Compound  Symmetry  System  observed  Functional  Remark  Result
monoclinic Ti6C5O  C2/m  -  -  AM05  -  density of states within about 0.4 eV of the Fermi energy 0.277 states/eV per atom
hcp Ta  P63/mmc  -  Ta (P-421m): volume = 18.34 Å³/atom (diffraction)  DFT-r2SCAN  -  mean atomic volume 18.5 Å³ per atom
C54 TiGe2  Fddd  +1% uniaxial strain along [100]  unstrained TiGe2 (Fddd): volume = 15.97 Å³/atom (diffraction)  DFT-HSE06  -  mean atomic volume 15.8 Å³ per atom
InAl5P6  C222  -  -  DFT-PBEsol  doubtful  electron effective mass 0.33 m_e
hexagonal ZnTe  P6_3mc  -  -  MACE-MPA-0 (machine-learned potential)  -  lowest optical phonon frequency at Γ (imaginary shown as negative) 42.14 cm-1
triclinic BeLi2SiTe4  P1  +4.5% biaxial strain in the (001) plane, other dimensions held  -  DFT-HSE06  -  computed minimum vertical band gap 1.434 eV
Pd3Au  Cmmm  -  -  CHGNet 0.3.0 (machine-learned potential)  -  B0 150 GPa
epsilon-Ni3N  -  +1% uniaxial strain along [1-100]  -  DFT-HSE06  -  mean atomic volume 9.6 Å³ per atom
Ta3B4  Immm  +0.75% uniaxial strain along [001]  -  DFT-r2SCAN  -  density of states within about 0.2 eV of the Fermi energy 0.249 states/eV per atom; strain energy 0.910 meV/atom; stress along the uniaxial loading direction (positive for tension) 3.788 GPa
triclinic In3ZnAsTe4  P1  -  -  DFT-r2SCAN  -  electron effective mass 0.10 m_e
orthorhombic SnNi5  Cmmm  -  -  DFT-r2SCAN  -  mean atomic volume 11.8 Å³ per atom
monoclinic Y2SrTe4  P2/m  -  -  PET-OMAD-S (machine-learned potential)  -  mean atomic volume 35.4 Å³ per atom
trigonal ZrMoSeTe3  P3m1  +1.5% shear strain between [11-20] and [0001]  -  rVV10  -  density of states within about 0.4 eV of the Fermi energy 0.375 states/eV per atom; strain energy 0.145 meV/atom; shear stress 0.107 GPa
rhombohedral Ge3AsO4F3  R3  at 4 GPa  -  HSE06+BSE  -  binding energy Eb of the lowest-energy direct exciton 0.689 eV; first bright exciton energy EX 4.172 eV; refractive index at 589 nm including excitonic effects 2.166
trigonal CuNi2Co7  P3m1  at 12 GPa  -  DFT-PBEsol  -  mean atomic volume 10.0 Å³ per atom
VMoP2  P3m1  -  -  DFT-PBEsol  -  E_form -0.82 eV/atom